Calculated properties

| compound | space group | case | theory | remark | result | expt. |
|---|---|---|---|---|---|---|
| SrLa<sub>3</sub>ZnNiO<sub>8</sub> | Cm, no. 8 | - | r2SCAN+U | - | formation energy -2.9 eV/atom | - |
| CsCl-type RbBr | Pm-3m | - | AFQMC on cohesion (against r2SCAN+rVV10) | - | correction by AFQMC to the cohesive energy -0.04 eV per atom | - |
| Ti5Te3 | P63/mcm | - | PBE | - | density 6.72 g/cm³; energy above competing phases 195 meV/atom; cohesive energy 4.59 eV/atom; states at Fermi level 0.74 per eV per atom | - |
| FeCoIr<sub>2</sub> | P4mm, no. 99 | - | r2SCAN | - | volume 13 Å³/atom | - |
| La<sub>2</sub>GeBr<sub>2</sub> | P-3m1, no. 164 | - | r2SCAN+rVV10 | - | magnetic moment 0.0 μB/atom | - |
| Ba<sub>2</sub>LaAl<sub>2</sub>NbO<sub>9</sub> | P-3m1, no. 164 | compare: mixture | RPBE | - | volume in RPBE 12.68 Å³ per atom; formation energy in RPBE -2.798 eV per atom | - |
| TlBiSe<sub>2</sub> | Fd-3m, no. 227 | - | HSE06 | - | calculated band gap 0.4 eV | - |
| Ni<sub>7</sub>V<sub>2</sub>O<sub>11</sub> | P-1, no. 2 | - | r2SCAN+U | - | largest atomic moment 1.67 μB; magnetisation 0.00 T; lead of parallel spins over the best other order -61 meV per magnetic atom | - |
| CdSc<sub>2</sub>HfO<sub>6</sub> | R3, no. 146 | - | r2SCAN | - | volume 12 Å³/atom | - |
| RuTe<sub>2</sub> | Pa-3, no. 205 | - | r2SCAN | - | magnetic moment 0.0 μB/atom | - |
| Mg<sub>2</sub>TiO<sub>4</sub> | Imma, no. 74 | - | r2SCAN | - | formation energy -3.1 eV/atom | Mg2TiO4 (alloy, Fd-3m): formation enthalpy -2163 kJ/mol (298 K, quoted from thermochemical tables) |
| Sr3BiN | Pm-3m | - | r2SCAN | - | formation energy -1.1 eV/atom | - |
| LuCu<sub>3</sub> | Cmcm, no. 63 | spin polarisation off | PBE | - | bulk modulus 100 GPa | - |
| Ge<sub>2</sub>Te | P-3m1, no. 164 | - | r2SCAN+D4 | - | formation energy 0.0 eV/atom | - |
| pyrite-type MgTe<sub>2</sub> | Pa-3, no. 205 | - | rev-vdW-DF2 | - | calculated least direct gap 1.04 eV | - |
| Co<sub>2</sub>FeSi | Fm-3m, no. 225 | double counting: fixed, kelvin: 1200 | PBEsol+DMFT at 1200 K with a fixed double counting, paramagnetic | - | paramagnet's gap by DMFT 0.0 eV; paramagnet's largest lasting local moment along one axis by DMFT 2.4 μB; largest instantaneous local moment along one axis by DMFT 2.64 μB | - |
| MnCo<sub>4</sub>Ga<sub>2</sub>Al | P4/mmm, no. 123 | - | r2SCAN | - | shear modulus 104 GPa; Young's modulus 260 GPa | - |
| Mn5Fe6Cu3 | P4mm | - | r2SCAN | the magnetic order is undecided | magnetic moment 1.1 μB/atom | - |
| CsRb2LuTa2O8 | P-3m1 | - | r2SCAN | - | formation energy -2.9 eV/atom | - |
| Mn2F5 | Pc | - | r2SCAN+U+rVV10 | - | largest atomic moment 4.26 μB; magnetisation 1.26 T; lead of parallel spins over the best other order 1.3 meV per magnetic atom | - |
| trirutile-type LiFe<sub>2</sub>F<sub>6</sub> | - | - | r2SCAN | - | density 3.92 g/cm³; energy above competing phases -24 meV/atom; cohesive energy 4.51 eV/atom | - |
| Mn2O4H | P2/m | - | r2SCAN+U | - | magnetic moment 0.0 μB/atom | - |
| Zr<sub>5</sub>Mn<sub>5</sub>Si<sub>5</sub>H<sub>3</sub> | Pmmn, no. 59 | - | r2SCAN | - | volume 13 Å³/atom | - |
| K<sub>2</sub>ZnP<sub>2</sub>O<sub>7</sub> | P4<sub>2</sub>/mnm, no. 136 | - | r2SCAN+rVV10 | - | bulk modulus 55 GPa | - |